First-principles data

In experiments on TiOF2 (cubic, Pm-3m) at ambient pressure, the band gap is 2.97 eV (powder, UV-Vis diffuse reflectance).
Task: estimate the DFT-HSE06 result for tetragonal TiOF₂ (space group P4/mmm, #123) (under 6 GPa).
Answer: computed band gap 3.9 eV